DFT results

| crystal | space group | system | experimental value | method | remark | result |
|---|---|---|---|---|---|---|
| perovskite SrTiO3 with 1 Ca substituting for Ti and 1 O vacancy per 8 formula units | - | lowest arrangement found, stress-free, space group P1, pseudocubic axes a ≤ b ≤ c | - | r²SCAN+rVV10 | not checked against measurements | lattice constant a 3.908 Å; lattice constant b 3.949 Å; lattice constant c 3.959 Å; volume per formula unit 61.09 Å³; mean bond angle at the anions that join octahedra 168.1 degrees; largest deviation of a cell angle from 90° 0.3 degrees |
| anatase-phase TiO2 in which zirconium replaces 3 of the titanium atoms in 8 formula units | - | one quasi-random cell, stress-free, space group P2, the ideal anatase cell's axes a ≤ b | - | r²SCAN+rVV10 | not checked against measurements | lattice constant a 3.858 Å; lattice constant b 3.858 Å; lattice constant c 10.015 Å; volume per formula unit 37.26 Å³; largest deviation of a cell angle from 90° 0.3 degrees |
| AlN (wurtzite), In content 12.5% and La content 12.5% of cation sites | - | stress-free, one quasi-random Al36In6La6N48 cell | - | r2SCAN meta-GGA | not checked against measurements | lattice constant a 3.267 Å; lattice constant c 5.222 Å |
| zinc blende GaN with Y on 50% of the cation sites | - | stress-free, one quasi-random Ga24Y24N48 cell | - | r2SCAN meta-GGA | not checked against measurements | lattice constant a 4.876 Å |
| wurtzite Ga0.75Sc0.25N with 8.33% Gd on the cation sublattice | - | stress-free, one quasi-random Ga32Sc12Gd4N48 cell | - | DFT-LDA | not checked against measurements | lattice constant a 3.300 Å; lattice constant c 5.161 Å |
| ReBe2 | P6_3/mmc | - | a = 4.36, c = 7.1 Å (C14) | r2SCAN meta-GGA | - | lattice constant a 4.357 Å; lattice constant c 7.109 Å |
| AlN (wurtzite), Mg content 16.7% and Si content 16.7% of cation sites | - | (0001) film at -1% biaxial strain, one quasi-random Al32Mg8Si8N48 cell | - | DFT (PBEsol) | not checked against measurements | lattice constant a 3.095 Å; lattice constant c 5.025 Å |
| rutile-type TiO2–SnO2 superlattice with (001) interfaces | - | 3 and 3 cation planes in turn, stress-free, space group Amm2, the ideal rutile cell's axes a ≤ b | - | DFT-LDA | not checked against measurements | lattice constant a 4.636 Å; lattice constant b 4.636 Å; lattice constant c 3.071 Å; volume per formula unit 32.99 Å³; largest deviation of a cell angle from 90° 0.2 degrees |
| anatase TiO2 with 2 La for Ti and 1 O vacancy in 16 formula units | - | lowest arrangement found, stress-free, space group P1, the ideal anatase cell's axes a ≤ b | - | DFT (PBEsol) | not checked against measurements; the anatase cell is partly reconstructed; functionals give different space groups | lattice constant a 3.781 Å; lattice constant b 3.834 Å; lattice constant c 9.749 Å; volume per formula unit 35.32 Å³; largest deviation of a cell angle from 90° 1.4 degrees |
| Al0.75Sc0.25N (wurtzite), Mg content 2.08% and Zr content 2.08% of cation sites | - | stress-free, one quasi-random Al34Sc12ZrMgN48 cell | - | r²SCAN+rVV10 | not checked against measurements | lattice constant a 3.236 Å; lattice constant c 5.010 Å |
| zinc blende AlN doped with Hf on 6.25% of cation sites, charge-compensated by cation vacancies on 2.08% of cation sites | - | stress-free, one quasi-random Al44Hf3N48 cell | - | DFT (PBEsol) | not checked against measurements | lattice constant a 4.414 Å |
| nonpolar layered hexagonal Al0.67Sc0.33N in which the layers are held flat, calcium substitutes for 18.8% of the cations and 6.25% of the nitrogen sites are left empty to compensate | - | stress-free, one quasi-random Al23Sc16Ca9N45 cell | - | DFT (PBEsol) | not checked against measurements | lattice constant a 3.548 Å; lattice constant c 4.454 Å |
| planar-constrained hexagonal h-GaN with 8.33% of the cations replaced by B | - | clamped to the wurtzite phase's (0001) plane at -2% biaxial strain, one quasi-random Ga44B4N48 cell | - | DFT (PBEsol) | not checked against measurements | lattice constant a 3.067 Å; lattice constant c 5.767 Å |
| rutile TiO2 with 2 Ti replaced by Y and 1 by W in a supercell of 8 formula units | - | lowest arrangement found, stress-free, space group Imm2, the ideal rutile cell's axes a ≤ b | - | DFT-LDA | not checked against measurements | lattice constant a 4.707 Å; lattice constant b 4.707 Å; lattice constant c 3.122 Å; volume per formula unit 34.50 Å³; largest deviation of a cell angle from 90° 3.9 degrees |
| SrPd5 | P6/mmm | - | a = 5.411, c = 4.416 Å (diffraction) | DFT (PBEsol) | - | lattice constant a 5.3582 Å; lattice constant c 4.3613 Å |
| B3-type GaN with Er at 25% cation-site occupancy | - | stress-free, one quasi-random Ga36Er12N48 cell | - | r²SCAN+rVV10 | not checked against measurements | lattice constant a 4.663 Å |
| wurtzite GaN with La on 33.3% of the cation sites | - | (0001) film at -1% biaxial strain, one quasi-random Ga32La16N48 cell | - | DFT (PBEsol) | not checked against measurements | lattice constant a 3.397 Å; lattice constant c 5.559 Å |
| planar-constrained hexagonal h-Al0.75Sc0.25N with 12.5% of the cations replaced by In | - | stress-free, one quasi-random Al30Sc12In6N48 cell | - | r²SCAN+rVV10 | not checked against measurements | lattice constant a 3.448 Å; lattice constant c 4.355 Å |
| rutile TiO2 with 1 Hf for Ti in 8 formula units | - | (110) film at +2% biaxial strain, space group Cm, the ideal rutile cell's axes a ≤ b | - | DFT (PBEsol) | not checked against measurements; for one orientation of the dopants | lattice constant a 4.654 Å; lattice constant b 4.654 Å; lattice constant c 3.036 Å; volume per formula unit 32.85 Å³; largest deviation of a cell angle from 90° 2.4 degrees |
| wurtzite Al0.67Sc0.33N with P on 4.17% of the anion sites | - | stress-free, one quasi-random Al32Sc16P2N46 cell | - | r2SCAN meta-GGA | not checked against measurements | lattice constant a 3.291 Å; lattice constant c 5.070 Å |
| B33 HfPt | Cmcm | axes a < c < b | - | RPBE | the lattice has imaginary phonons at 295 K in one or more functionals | lattice constant a 3.426 Å; lattice constant b 10.422 Å; lattice constant c 4.338 Å |
| anatase TiO2 with 1 Zr for Ti in 8 formula units | - | (001) film at 0% biaxial strain, space group P-42m, the ideal anatase cell's axes a ≤ b | - | DFT (PBEsol) | not checked against measurements | lattice constant a 3.796 Å; lattice constant b 3.796 Å; lattice constant c 9.721 Å; volume per formula unit 35.01 Å³ |
| wurtzite-type Zn0.67Mg0.33O containing Ge at 2.08% of cation sites and charge-balancing cation vacancies at 2.08% of cation sites | - | stress-free, one quasi-random Zn30Mg16GeO48 cell | - | r2SCAN meta-GGA | not checked against measurements | lattice constant a 3.253 Å; lattice constant c 5.169 Å |
| YRhGa | Pnma | axes b < a < c | - | r2SCAN meta-GGA | - | lattice constant a 6.799 Å; lattice constant b 4.316 Å; lattice constant c 7.702 Å |
| AlN (wurtzite), Ca content 8.33% and Si content 8.33% of cation sites | - | stress-free, one quasi-random Al40Ca4Si4N48 cell | - | DFT (PBEsol) | not checked against measurements | lattice constant a 3.149 Å; lattice constant c 5.041 Å |
| Ruddlesden–Popper (RP) compound Sr5Ti4O13 | - | (001) film at +0.5% biaxial strain, space group Ccc2, the ideal Ruddlesden-Popper cell's axes a ≤ b | - | r²SCAN+rVV10 | not checked against measurements; its symmetry isn't settled | lattice constant a 3.912 Å; lattice constant b 3.912 Å; lattice constant c 35.764 Å; volume per formula unit 273.69 Å³; mean bond angle at the anions that join octahedra 177.8 degrees |
| (001)-oriented anatase TiO2/ZrO2 superlattice | - | 2 and 2 cation planes in turn, stress-free, space group P21/m, the ideal anatase cell's axes a ≤ b | - | DFT-LDA | not checked against measurements | lattice constant a 3.809 Å; lattice constant b 3.873 Å; lattice constant c 10.064 Å; volume per formula unit 37.06 Å³; largest deviation of a cell angle from 90° 3.3 degrees |
| wurtzite AlN with Y on 33.3% of the cation sites | - | (0001) film at +3% biaxial strain, one quasi-random Al32Y16N48 cell | - | r²SCAN+rVV10 | not checked against measurements | lattice constant a 3.446 Å; lattice constant c 5.005 Å |
| Ti-alloyed polar Pca2₁ HfO2 with Ti on 6.25% of cation sites | - | (111) film at +1% biaxial strain, one quasi-random Hf30Ti2O64 cell | - | r2SCAN meta-GGA | not checked against measurements | lattice constant a 5.277 Å; lattice constant b 5.027 Å; lattice constant c 5.058 Å |
| B3-type ZnO with Cd at 50% cation-site occupancy | - | stress-free, one quasi-random Zn24Cd24O48 cell | - | r²SCAN+rVV10 | not checked against measurements | lattice constant a 4.784 Å |
| wurtzite AlN with In on 16.7% of the cation sites and Gd on 16.7% of the cation sites | - | stress-free, one quasi-random Al32In8Gd8N48 cell | - | DFT-LDA | not checked against measurements | lattice constant a 3.270 Å; lattice constant c 5.191 Å |
| polar o-phase of ZrO2 (Pca2₁) | - | stress-free | - | DFT-LDA | - | lattice constant a 5.213 Å; lattice constant b 5.016 Å; lattice constant c 5.031 Å |